First-principles data

HSE06+D3 gives a 2D sheet of PtS₂Cl₂ [C2/m, monoclinic] (3L) a calculated VBM–CBM gap of 1.39 eV.
HSE gives TaFe₄Cd [F4̄3m, cubic] a calculated VBM–CBM gap of 0.00 eV.
HSE predicts that a (100) film of Sr2RhCuO6 (about 10 Å thick, with N for the outermost O) (remark: doubtful) has a calculated VBM–CBM gap of 0.69 eV.
r²SCAN+SOC gives ordered Ba₀.₅Sr₁.₅Zn(110) surface [P4mm, tetragonal] (11.1 Å thick film) a calculated VBM–CBM gap of 0.00 eV.
r²SCAN gives L12 CoPt₃(111) surface (11.1 Å thick film) a calculated VBM–CBM gap of 0.00 eV.
HSE predicts that Ag₄CuAuV₂Te₈ [I4̄m2, tetragonal] has a calculated VBM–CBM gap of 1.20 eV.
HSE predicts that MgLaSn [I4/mmm, tetragonal] has a calculated VBM–CBM gap of 0.00 eV.
HSE gives CaMgO₆ [C2, monoclinic] a calculated VBM–CBM gap of 5.23 eV.
MS2 gives ordered PbSe₀.₂₅S₀.₇₅ [Cmmm, orthorhombic] a calculated VBM–CBM gap of 0.44 eV.
HSE gives Hf3Ir3Co3AlIn2 [Imm2] a calculated VBM–CBM gap of 0.00 eV.
Measurements on bulk RbVO3 (Pbcm) find a band gap of 3.1 eV (powder, 295 K, diffuse reflectance). HSE gives rubidium metavanadate(010) surface [Pbcm, orthorhombic] (11.3 Å thick film) (remark: doubtful: the run may have ended in a false, metastable or unconverged electronic or spin state) a calculated VBM–CBM gap of 4.57 eV.
optB88-vdW gives MnNi₅(101̄0) surface [P6̄2m, hexagonal] (14.8 Å thick film) a calculated VBM–CBM gap of 0.00 eV.
HSE predicts that Y₂SSeH₂(112̄0) surface [P3̄m1, trigonal] (9.4 Å thick film) has a calculated VBM–CBM gap of 2.83 eV.
HSE predicts that the (010) surface of Ag3Cu4 [Cm] (6.9 Å film) has a calculated VBM–CBM gap of 0.00 eV.
r²SCAN gives ScPtGe(001) surface [Pnma, orthorhombic] (7.4 Å thick film) a calculated VBM–CBM gap of 0.00 eV.
GGA-PBEsol gives the (0001) surface of MgNi2Cu3 [R-3m] (6.3 Å film) a calculated VBM–CBM gap of 0.00 eV.